Simulation summary

HSE06+BSE predicts that MgGeP2O8 in C2/m has a binding energy of the lowest direct exciton of 0.927 eV and a refractive index at 589 nm with excitons of 1.744.
DFT (r2SCAN) predicts that OsTlOCl<sub>4</sub> in C2/m (+2% equibiaxial strain in (100)) has a density of states within about 0.2 eV of the Fermi level of 0.474 states/eV per atom.
DFT (r2SCAN) predicts that ScCuS<sub>2</sub> in P-42<sub>1</sub>m (remark: doubtful) has a mean electronic relative permittivity of 9.671 and a long-wavelength refractive index (mean over directions) of 3.110.
GW (G0W0 from r2SCAN) predicts that NaCdPO4 in I-4 has a calculated smallest direct gap of 6.607 eV.
HSE06+D3 predicts that lithium iodide in P-3m1 (-1% [1-100] uniaxial strain) has a volume of 32 Å³/atom. Measurements on unstrained LiI (Fm-3m) find a volume of 27.00 Å³/atom (diffraction).
BEEF-vdW gives aluminum tantalate in C2/m (in the GaTaO<sub>4</sub> lattice) a calculated band gap of 4.1 eV.
HSE06+D3(BJ) gives Hf<sub>3</sub>Se<sub>2</sub> in I4/mmm (+1% [110] uniaxial strain) a lowest optical phonon at the zone centre (negative if imaginary) of 81.31 cm⁻¹.
r2SCAN+rVV10+SOC predicts that K<sub>2</sub>Ta<sub>2</sub>SeS<sub>3</sub> in P3m1 has a formation energy of -1.3 eV/atom.
rMS-RPBEl gives Mo<sub>2</sub>IrNi in P4/mmm a volume of 14 Å³/atom.
PBEsol0+SOC gives LiCa<sub>2</sub>AgBr<sub>6</sub> in R3 a calculated smallest direct gap of 5.165 eV.
DFT (PBEsol) gives In<sub>2</sub>Al<sub>2</sub>AsSb<sub>3</sub> in P3m1 a lowest optical phonon at the zone centre (negative if imaginary) of 30.16 cm⁻¹, a mean lattice thermal conductivity at 300 K of 10.39 W/(m K), a lattice thermal conductivity across the c axis at 300 K of 11.92 W/(m K), a lattice thermal conductivity along the c axis at 300 K of 7.351 W/(m K) and a mean lattice thermal conductivity at 300 K with a single isotope of each element of 10.46 W/(m K).
DFT (r2SCAN) predicts that RaMgAsH in P3m1 has a formation energy of -0.9 eV/atom.